Calculated properties

[DFT-LDA] P, sheet (remark: without LO-TO splitting): ω_max(Γ) = 555 cm⁻¹
[DFT (PBEsol)] HfMoN2 (#187) (remark: without LO-TO splitting): ω_max(Γ) = 551 cm⁻¹
[PET-OMat-S (machine-learned potential)] delafossite LuAgO2 (#166), +1% axial strain in the [11-20] direction (remark: without LO-TO splitting): ω_max(Γ) = 597 cm⁻¹
[MACE-MPA-0 (machine-learned potential)] Mn2FeZnC (#123) (remark: without LO-TO splitting): ω_max(Γ) = 683 cm⁻¹
[MEAM (force field)] rock-salt TiN (Fm-3m), +1.5% biaxial strain in the (001) plane (remark: without LO-TO splitting): ω_max(Γ) = 577 cm⁻¹
[SevenNet-l3i5 (machine-learned potential)] GeSi5C6 (#156), -4.5% biaxial strain in (0001), no Poisson relaxation (remark: without LO-TO splitting): ω_max(Γ) = 931 cm⁻¹
[DFT-LDA] B11 ZrAg, -1.5% equibiaxial strain in (100) (remark: without LO-TO splitting): ω_max(Γ) = 221 cm⁻¹
[PET-OMAD-S (machine-learned potential)] palladium monogermanide (PdGe) (#194) (remark: without LO-TO splitting): ω_max(Γ) = 221 cm⁻¹
[PET-OMAD-S+D3(BJ) (machine-learned potential)] Sb4Se3Te3 (P2/m) (remark: without LO-TO splitting): ω_max(Γ) = 183 cm⁻¹
[PET-OMAD-S (machine-learned potential)] Zr3N (#167), -2.25% equibiaxial strain in (0001) (remark: without LO-TO splitting): ω_max(Γ) = 541 cm⁻¹
[revPBE+D3(BJ)] AgAlSSe (#160) (remark: without LO-TO splitting): ω_max(Γ) = 543 cm⁻¹
[PET-OMat-S (machine-learned potential)] MoSeTe, sheet (remark: without LO-TO splitting): ω_max(Γ) = 316 cm⁻¹
[SevenNet-0 (machine-learned potential)] InAgO (#216), using the NaAgO cell parameters (remark: without LO-TO splitting): ω_max(Γ) = 193 cm⁻¹
[PET-OMAD-S (machine-learned potential)] ordered PbI0.25Br1.75 (#8) (remark: without LO-TO splitting): ω_max(Γ) = 138 cm⁻¹
[DFT-LDA] Cd2HgS2Se (P3m1) (remark: without LO-TO splitting): ω_max(Γ) = 294 cm⁻¹
[PET-MAD-S 1.6 (machine-learned potential)] CuAu-I ordered In0.5Ga0.5As, at 3 gigapascals (remark: without LO-TO splitting): ω_max(Γ) = 252 cm⁻¹
[GFN1-xTB (tight binding)] ordered Ge0.25Si0.75 (#160), +3% biaxial strain in (0001), no Poisson relaxation (remark: without LO-TO splitting): ω_max(Γ) = 379 cm⁻¹ [lab value: Ge0.25Si0.75 (diamond-type random alloy, Fd-3m): highest zone-centre phonon = 502 cm⁻¹ (film, 300 K, Raman scattering)]
[SevenNet-0+D3(BJ) (machine-learned potential)] ordered Ta0.5Nb0.5Sb (#7) (remark: without LO-TO splitting): ω_max(Γ) = 236 cm⁻¹
[PBEsol+D3] CaCdZnS3 (#156) (remark: without LO-TO splitting): ω_max(Γ) = 358 cm⁻¹
[MACE-MPA-0 (machine-learned potential)] NbW3Si8 (Cmmm) (remark: without LO-TO splitting): ω_max(Γ) = 410 cm⁻¹
[PET-MAD-S 1.6 (machine-learned potential)] ScVH2 (#47) (remark: without LO-TO splitting): ω_max(Γ) = 1482 cm⁻¹
[DFT (PBEsol)] ordered Hf0.5Zr0.5C (#123) (remark: without LO-TO splitting): ω_max(Γ) = 564 cm⁻¹
[PET-OMat-S (machine-learned potential)] barium hexaboride (BaB6) (#221), +3% biaxial strain in (111), no Poisson relaxation (remark: without LO-TO splitting): ω_max(Γ) = 992 cm⁻¹
[Tersoff (force field)] α-cristobalite silica (#92) (remark: without LO-TO splitting): ω_max(Γ) = 1232 cm⁻¹ [lab value: highest zone-centre phonon = 1196 cm⁻¹ (powder, infrared spectroscopy)]